Calculated properties

When Al₂WO₆ [P4₂/mnm] (temperature: 300, grain: 20) is calculated with DFT-r2SCAN, the lattice thermal conductivity along c at 300 K by the Boltzmann equation in r2SCAN is 12.93 W/(m K). We ran DFT-r2SCAN on RbTlZn3O4 [C2] (temperature: 300) and found that its lattice thermal conductivity along c at 300 K by the Boltzmann equation in r2SCAN is 1.67 W/(m K). When CePd₆O₈ [Fm-3m] (temperature: 300) is calculated with DFT-r2SCAN, the lattice thermal conductivity along c at 300 K by the Boltzmann equation in r2SCAN is 34.15 W/(m K) and the rise in the lattice thermal conductivity in r2SCAN at 300 K with one isotope of each element is 12.8 %. We ran r²SCAN+rVV10 on PtAl2Te4 [I4/m] (temperature: 300) and found that its lattice thermal conductivity along c at 300 K by the Boltzmann equation in r2SCAN is 6.76 W/(m K). When Li₂MgNb₄Ru₄Ge₄ [P-42m] (temperature: 300) is calculated with DFT-r2SCAN, the lattice thermal conductivity along c at 300 K by the Boltzmann equation in r2SCAN is 14.09 W/(m K) and the rise in the lattice thermal conductivity in r2SCAN at 300 K with one isotope of each element is 6.2 %. When MgBeS₂ [I-42d] (temperature: 300) is calculated with DFT-r2SCAN, the lattice thermal conductivity along c at 300 K by the Boltzmann equation in r2SCAN is 21.45 W/(m K). When ZnB2O4 [I-4] (temperature: 300) is calculated with DFT-r2SCAN, the lattice thermal conductivity along c at 300 K by the Boltzmann equation in r2SCAN is 28.48 W/(m K). When SiB₄O₈ [C2] (temperature: 300) is calculated with DFT-r2SCAN, the lattice thermal conductivity along c at 300 K by the Boltzmann equation in r2SCAN is 44.50 W/(m K). When Rb4Hg3Zn3Ge2Se12 [C2/c] (temperature: 300) is calculated with DFT-r2SCAN, the lattice thermal conductivity along c at 300 K by the Boltzmann equation in r2SCAN is 0.25 W/(m K). When antifluorite Mg2Sn [Fm-3m] (temperature: 300) is calculated with r²SCAN+rVV10, the lattice thermal conductivity along c at 300 K by the Boltzmann equation in r2SCAN is 8.64 W/(m K) and the rise in the lattice thermal conductivity in r2SCAN with dispersion forces at 300 K with one isotope of each element is 6.5 %. Experiment gives Mg2Sn (Fm-3m) a thermal conductivity of 9.2 W/(m K) (antifluorite, 300 K). When alpha-PbO2-type germanium oxide (temperature: 300, grain: 20) is calculated with DFT-r2SCAN, the lattice thermal conductivity along c at 300 K by the Boltzmann equation in r2SCAN is 31.29 W/(m K). When GeO2 (P42/mnm) is measured, the thermal conductivity is 52.9 W/(m K) (film, 1100 nm, along c, 300 K, time-domain thermoreflectance). When BePtS₂ [P-4m2] (temperature: 300) is calculated with DFT-r2SCAN, the lattice thermal conductivity along c at 300 K by the Boltzmann equation in r2SCAN is 17.09 W/(m K). We ran r²SCAN+rVV10 on LiAl₃Sb₂Te₂ [P-4m2] (temperature: 300) and found that its lattice thermal conductivity along c at 300 K by the Boltzmann equation in r2SCAN is 5.65 W/(m K). We ran r²SCAN+rVV10 on K₂Na₂InAl₃Bi₄Sb₁₂ [Pm] (temperature: 300) and found that its lattice thermal conductivity along c at 300 K by the Boltzmann equation in r2SCAN is 0.44 W/(m K). We ran DFT-r2SCAN on scheelite-type zirconium germanate (temperature: 300) and found that its lattice thermal conductivity along c at 300 K by the Boltzmann equation in r2SCAN is 9.65 W/(m K). We ran DFT-r2SCAN on α-sodium metaaluminate (temperature: 300) and found that its lattice thermal conductivity along c at 300 K by the Boltzmann equation in r2SCAN is 13.27 W/(m K). We ran r²SCAN+rVV10 on Ba2ZrTe2Se2 [Pbam] (temperature: 300) and found that its lattice thermal conductivity along c at 300 K by the Boltzmann equation in r2SCAN is 2.73 W/(m K). When Zn₃BeS₄ [Pmn2₁] (temperature: 300) is calculated with DFT-r2SCAN, the lattice thermal conductivity along c at 300 K by the Boltzmann equation in r2SCAN is 17.39 W/(m K) and the rise in the lattice thermal conductivity in r2SCAN at 300 K with one isotope of each element is 5.3 %. We ran DFT-r2SCAN on AcPaO₄ [R-3m] (temperature: 300) and found that its lattice thermal conductivity along c at 300 K by the Boltzmann equation in r2SCAN is 9.13 W/(m K). When LiAgSn₂Si₃As₆ [I222] (temperature: 300) is calculated with r²SCAN+rVV10, the lattice thermal conductivity along c at 300 K by the Boltzmann equation in r2SCAN is 1.85 W/(m K). When Al₃SnGeSb₃ [R3m] (temperature: 300) is calculated with r²SCAN+rVV10, the lattice thermal conductivity along c at 300 K by the Boltzmann equation in r2SCAN is 25.67 W/(m K). When Ac₂Ge₂O₇ [P2₁/c] (temperature: 300) is calculated with DFT-r2SCAN, the lattice thermal conductivity along c at 300 K by the Boltzmann equation in r2SCAN is 1.20 W/(m K). When LiMgAlF₆ [P321] (temperature: 300) is calculated with DFT-r2SCAN, the lattice thermal conductivity along c at 300 K by the Boltzmann equation in r2SCAN is 5.92 W/(m K). When K₂NaAgAl₄S₈ [P2₁/c] (temperature: 300) is calculated with r²SCAN+rVV10, the lattice thermal conductivity along c at 300 K by the Boltzmann equation in r2SCAN is 0.58 W/(m K). We ran DFT-r2SCAN on BeSiB₂P₄ [I-4] (temperature: 300) and found that its lattice thermal conductivity along c at 300 K by the Boltzmann equation in r2SCAN is 159.30 W/(m K). When ZnBPO [R3m] (temperature: 300, grain: 2) is calculated with DFT-r2SCAN, the lattice thermal conductivity along c at 300 K by the Boltzmann equation in r2SCAN is 26.69 W/(m K). We ran DFT-r2SCAN on ZnGaGeN₃ [P2₁] (temperature: 300, grain: 1000) and found that its lattice thermal conductivity along c at 300 K by the Boltzmann equation in r2SCAN is 74.90 W/(m K). We ran DFT-r2SCAN on Zn₂Ga₂O₅ [Cm] (temperature: 300) and found that its lattice thermal conductivity along c at 300 K by the Boltzmann equation in r2SCAN is 8.35 W/(m K). When CuBe₂GaTe₄ [I-4] (temperature: 300) is calculated with DFT-r2SCAN, the lattice thermal conductivity along c at 300 K by the Boltzmann equation in r2SCAN is 16.98 W/(m K). We ran DFT-r2SCAN on LaAsO4 [I41/amd] (temperature: 300) and found that its lattice thermal conductivity along c at 300 K by the Boltzmann equation in r2SCAN is 11.78 W/(m K). When Ta₅Nb₃O₁₂ [R-3] (temperature: 300, grain: 50) is calculated with DFT-r2SCAN, the lattice thermal conductivity along c at 300 K by the Boltzmann equation in r2SCAN is 10.87 W/(m K) and the share of the lattice thermal conductivity in r2SCAN at 300 K that is left in grains of 50 nm is 30 %. When AlBAs₂ [I-42d] (temperature: 300) is calculated with DFT-r2SCAN, the lattice thermal conductivity along c at 300 K by the Boltzmann equation in r2SCAN is 81.37 W/(m K).